Simulation summary

LaNi2B2C [I4/mmm]
functional: r²SCAN
magnetic moment: 0.0 μB per atom

Cr3SbS6 [R3]
functional: r²SCAN
volume: 19 Å³ per atom

Sr3Sn5 [Cmcm]
functional: r²SCAN
calculated band gap: 0.0 eV

zincblende ZnS [F-43m]
functional: HSE
magnetic moment: 0.0 μB per atom

Ba2ZrTiS6 [P3m1]
functional: r2SCAN+rVV10
density: 4.17 g/cm³
energy above competing phases: 48 meV/atom
cohesive energy: 5.40 eV/atom

Ba2BN2H3 [I4mm]
functional: r²SCAN
volume: 16 Å³ per atom

PbSiO4 [I41/amd]
functional: r²SCAN
density: 7.13 g/cm³
energy above competing phases: 131 meV/atom
cohesive energy: 5.00 eV/atom

PtB [P63/mmc]
functional: r²SCAN
shear modulus: 48 GPa
Young's modulus: 137 GPa

RbBeP [P63/mmc]
functional: LAK
calculated least direct gap: 1.41 eV

YBi2O4I [P4/mmm]
functional: GGA-PBE
magnetic moment: 0.0 μB per atom

CuReO4 [I-4]
functional: r²SCAN
calculated least direct gap: 1.69 eV

CsAlI4 [P6222]
functional: GGA-PBE
formation energy: -1.0 eV per atom

Ag3Sb [I-43m]
functional: r²SCAN
magnetic moment: 0.0 μB per atom

NiTeSe [P-3m1]
functional: r²SCAN
volume: 21 Å³ per atom

TaVNi [Cmcm]
functional: r²SCAN
density: 11.58 g/cm³
energy above competing phases: 29 meV/atom
cohesive energy: 5.96 eV/atom
states at Fermi level: 0.88 per eV per atom

LaNbSiH [P4/nmm]
functional: r²SCAN
formation energy: -0.7 eV per atom

USbS [P4/nmm]
functional: the free ion's multiplets
free f ion's effective moment at 300 K: 3.8 μB

CsFeZnP2 [P21/c], transition: Néel
functional: r2SCAN linear response
Curie-Weiss temperature by linear response: -1558 K
magnon bandwidth by linear response: 236 meV
magnon speed by linear response: 103.1 km/s

RbY2F7 [Cmmm]
functional: HSE
volume: 17 Å³ per atom

Na2CoP2O7 [C2/c]
functional: r²SCAN
magnetic moment: 0.0 μB per atom

Li4BaTe3 [Cmcm]
functional: r²SCAN
density: 4.14 g/cm³
energy above competing phases: 26 meV/atom
cohesive energy: 3.29 eV/atom

LaRh2Al3 [Cmcm]
functional: r²SCAN
formation energy: -0.9 eV per atom

Ta3ReB4 [Immm]
functional: GGA-PBE
magnetic moment: 0.0 μB per atom

BaRh5Ge3 [Cmcm]
functional: r²SCAN
density: 8.99 g/cm³
cohesive energy: 5.11 eV/atom
states at Fermi level: 0.87 per eV per atom

KNiCoF6 [Pmmm]
functional: r2SCAN+U fit to orders
magnon bandwidth by the fit to orders: 104 meV
Curie-Weiss temperature by the fit to orders: -550 K
magnon speed by the fit to orders: 29.4 km/s
mean-field Néel temperature by the fit to orders: 523 K

PrNiTeO6 [P21/c]
functional: r²SCAN
volume: 13 Å³ per atom

AlMoO4 [C2/m]
functional: r²SCAN
density: 5.26 g/cm³
energy above competing phases: 1 meV/atom
cohesive energy: 6.04 eV/atom

NiF4 [I4/mmm]
functional: r2SCAN+U
largest atomic moment: 0.90 μB
magnetisation: 0.26 T
size of the spin polarisation at Fermi level: 80 %
lead of parallel spins over the best other order: 74 meV per magnetic atom

TlSr2MnO5 [Ima2], element: Mn
functional: PBEsol+U+V
mean U by linear response: 7.18 eV
mean V to the ligands by linear response: 1.46 eV
d share of the valence-band top by PBEsol+U+V: 0.0 %

Ni2F7 [Imma]
functional: r2SCAN+U
magnetic moment: 0.1 μB per atom

LiLa2SbN4 [P21/m]
functional: r2SCAN+rVV10
density: 6.44 g/cm³
cohesive energy: 4.93 eV/atom

tetragonal BiOCl [P4/nmm]
functional: HSE
calculated band gap: 3.6 eV
experimental value: band gap = 3.4 eV (optical gap)